DFT results

WMoTe4 (P-6m2) by HSE06@PBE → calculated band gap 1.11 eV
ZnCdO2 (#8) by PBE → volume 14.4 Å³/atom
In5GaAs6 (#8), under +1.5% shear between [001] and [010] by PBEsol → energy relative to the unstrained cell 0.524 meV/atom, shear stress 0.422 GPa
TiV3O8 (#10) by SevenNet-0 (machine-learned potential) → bulk modulus 223 GPa
In4Ga2P3As3 (Cm), -2.25% uniaxial strain along [001], other dimensions held by r2SCAN → calculated smallest direct gap 0.802 eV
BaHgO2 (#152) by HSE06 → calculated smallest direct gap 3.905 eV
Ti (#191) by PBE → elastic constant C13 51.54 GPa, elastic constant C33 248.4 GPa, elastic constant C44 54.28 GPa, Poisson's ratio (Hill average) 0.266, longitudinal speed of sound in a polycrystal 6.468 km/s, transverse speed of sound in a polycrystal 3.651 km/s; vs experiment: C13 = 60.8 GPa (300 K, measured polycrystal stiffness), C33 = 228.4 GPa (300 K, measured polycrystal stiffness), C44 = 70.5 GPa (300 K, measured polycrystal stiffness); Ti (P63/mmc): Poisson's ratio = 0.31 (polycrystal, 298 K), longitudinal speed of sound = 6260 m/s, or 6.26 km/s (293 K); Ti (phase not stated): transverse speed of sound = 3125 m/s (polycrystal, 293 K, isotropic, unbounded solid)
SrSnTi2O6 (#123), under 8 GPa by PBEsol → calculated band gap 1.41 eV
TiSn2S2Se4 (#156), uniaxial strain ∥ [11-20]: +2% by HSEsol (remark: doubtful: the step to a band edge, which was taken from another method's bands, may not hold here) → calculated smallest direct gap 0.779 eV
CdZn2STe2 (#8) by PBEsol → lowest optical phonon at the zone centre (negative if imaginary) 42.44 cm⁻¹
Al5P2As3 (R3m), -0.5% biaxial strain in the (0001) plane by PBE → hole mass (harmonic mean over directions) 0.286 m_e, energy relative to the unstrained cell 0.644 meV/atom, mean in-plane stress, positive in tension -0.859 GPa
BaNi2P2 (#139), (001) biaxial strain, ε = -2% by r2SCAN → density of states within about 0.2 eV of the Fermi level 0.711 states/eV per atom